Calculated properties

At the HSE06+D3 level, InGeS3 in P-31m shows a theoretical band gap of 2.12 eV. According to HSE, Y5PtAu4 in P4/mmm has a theoretical band gap of 0.00 eV. At the HISS level, the (10-10) surface of Be2Re in P63/mmc (11.3 Å film) shows a theoretical band gap of 0.00 eV. At the MGGAC level, the (101) surface of Mg4Sc5Rh in P4/mmm (9.6 Å film) shows a theoretical band gap of 0.00 eV. At the HSE12+SOC level, a (11-20)-oriented Ni2AuSn2 surface in P3m1 (4.3 Å thick film) shows a theoretical band gap of 0.00 eV. According to HSE, a (100) film of SrPdAuAs2 (about 9 Å thick (on the ordered crystal's own axes)) has a theoretical band gap of 0.00 eV. At the HISS level, a (11-20)-oriented SrCaNCl surface in R3m (11.2 Å thick film) shows a theoretical band gap of 2.12 eV. In experiments on bulk FePd3 (Pm-3m), the band gap is 0 eV (a metal, no gap). According to HSE, a (311)-oriented L12 FePd3 surface (3.5 Å thick film) has a theoretical band gap of 0.00 eV. According to HSEsol, Pd2Au2AgCu2 in C2/m has a theoretical band gap of 0.00 eV. When bulk ZnTa2O6 (Pbcn) is measured, the band gap is 4.36 eV. At the AM05 level, a (001)-oriented trirutile zinc tantalate surface (13.7 Å thick film) shows a theoretical band gap of 2.44 eV. At the GW (G0W0@r2SCAN) level, K2TlFeO4 in I-4 (remark: not the ground state) shows a theoretical band gap of 1.54 eV. At the HISS+SOC level, Pb3GeSe4 in Pm shows a theoretical band gap of 0.40 eV. At the HSE level, the (11-20) surface of CsCaInBr6 in P312 (14.4 Å film) shows a theoretical band gap of 3.54 eV. According to LDA, a (001)-oriented WCr surface in P4/nmm (6.0 Å thick film) has a theoretical band gap of 0.00 eV. At the HISS level, a (110)-oriented Ta2VFe surface in Fm-3m (8.7 Å thick film) shows a theoretical band gap of 0.00 eV. According to HSE, Ga2ScAlO6 in R3 has a theoretical band gap of 5.58 eV. At the HSE level, Ni2SnAs in Pmmn shows a theoretical band gap of 0.00 eV. Experiment gives TiSe2 (1T, normal state (1x1x1), P-3m1) a band gap of 0.07 eV (300 K, earlier equilibrium experiments). According to LDA, titanium diselenide (TiSe2) in P6_3/mmc has a theoretical band gap of 0.00 eV. At the r2SCAN+rVV10 level, a two-dimensional crystal of ScTeI in Pmmn (2L) shows a theoretical band gap of 1.06 eV. At the HISS level, a (11-20)-oriented BaMgBiH surface in P3m1 (9.6 Å thick film) shows a theoretical band gap of 2.18 eV. According to HISS, ScBi2SbSe6 in Cm has a theoretical band gap of 1.39 eV. According to WC, SrV2O6 in C2/m has a theoretical band gap of 2.33 eV. According to HSE12s, a (10-10)-oriented WRu5 surface in P-62m (4.1 Å thick film) has a theoretical band gap of 0.00 eV. At the HSE12 level, Hf4Zr2MnZn5 in Cm shows a theoretical band gap of 0.00 eV. Experimentally, bulk AuGa (Pnma) has a band gap of 0 eV (a metal, no gap). At the LDA level, the (110) surface of AuGa in Pnma (7.8 Å film) shows a theoretical band gap of 0.00 eV. At the GW (G0W0@HSE06) level, MgAl2O4 in R3m shows a theoretical band gap of 7.91 eV. According to GGA-PBEsol, the (10-10) surface of Y3PtPd2In3 in P-62m (6.6 Å film) has a theoretical band gap of 0.00 eV. At the revTPSS level, AlB2AsPSb in Cm shows a theoretical band gap of 0.30 eV. At the HSE level, NiAs-type vanadium monosulfide in P6_3/mmc shows a theoretical band gap of 0.00 eV. According to PBE0, Ba5Se3STe in Cm has a theoretical band gap of 3.35 eV. As measured, ZnBi2O6 (P42/mnm) has a band gap of 1.8 eV (approximate, n-type conductor). At the HSE level, a (10-10)-oriented ZnBi2O6 surface in P-31m (9.5 Å thick film) shows a theoretical band gap of 1.83 eV. At the LDA level, V2CrS6 in C2/m shows a theoretical band gap of 0.00 eV.